First-principles data

KCu₄Ge₂ (R3̄m) was studied in r2SCAN, where its heat of formation equals -0.02 eV/atom.

Cs₄Sb₂O₅ (Amm2) was studied in r2SCAN, where its heat of formation equals -1.59 eV/atom.

PrCo2Ga5 (Immm) was studied in r2SCAN, where its heat of formation equals -0.39 eV/atom.

Within PBE, Y2Hf4Mo9Re3 (P-3m1) is found to have a heat of formation of -0.14 eV/atom.

Within r2SCAN, CuHgSBr (Pbam) is found to have a heat of formation of -0.39 eV/atom.

Within r2SCAN, lanthanum oxyselenide (La₂O₂Se) (P3̄m1) is found to have a heat of formation of -3.40 eV/atom.

La₃PbB (Pm3̄m) was studied in r2SCAN, where its heat of formation equals -0.43 eV/atom.

Within r2SCAN+rVV10, ThGeS (P3̄m1) (spin-paired calculation) is found to have a heat of formation of -1.30 eV/atom.

Within r2SCAN, Ti3N4 (P63/m) is found to have a heat of formation of -1.52 eV/atom.

Within PBE, La3Lu (Pm-3m) is found to have a heat of formation of 0.01 eV/atom.

Within PBE, La₃IrIn (Pm3̄m) is found to have a heat of formation of -0.44 eV/atom.

Tb5Al4C6H2 (R3m) was studied in r2SCAN, where its heat of formation equals -0.52 eV/atom.

Within r2SCAN, zirconium silicon telluride (ZrSiTe) (I4/mmm) is found to have a heat of formation of -0.88 eV/atom.

Within r2SCAN, BaReOsP₂ (I4̄m2) is found to have a heat of formation of -0.71 eV/atom.

Within r2SCAN, Cs₃Li₂Y₅O₁₀ (R3m) is found to have a heat of formation of -2.96 eV/atom.

Experimentally, ThC (Fm-3m) has a formation enthalpy of -123.8 kJ/mol (298 K, standard enthalpy of formation). Within PBE, rock-salt thorium(IV) carbide is found to have a heat of formation of -0.28 eV/atom.

scandium oxide fluoride (ScOF) (Pbca) was studied in r2SCAN+rVV10, where its heat of formation equals -4.13 eV/atom.

Within r2SCAN, Pd₆Si₂P (P6̄2m) is found to have a heat of formation of -0.61 eV/atom.

Within r2SCAN, La₂HfSe₅ (Pbam) is found to have a heat of formation of -2.03 eV/atom.

Ni₆InTe₂ (I4mm) was studied in r2SCAN+rVV10, where its heat of formation equals -0.12 eV/atom.

ThCu₂ (P6/mmm) was studied in PBE, where its heat of formation equals -0.21 eV/atom.

Within r2SCAN, ScHf₁₀N₁₂ (P3̄1m) is found to have a heat of formation of -1.89 eV/atom.

TlCu₄Se₃ (P4/mmm) was studied in r2SCAN, where its heat of formation equals -0.24 eV/atom.

Within r2SCAN, RbYZnSe3 (Cmcm) is found to have a heat of formation of -1.65 eV/atom.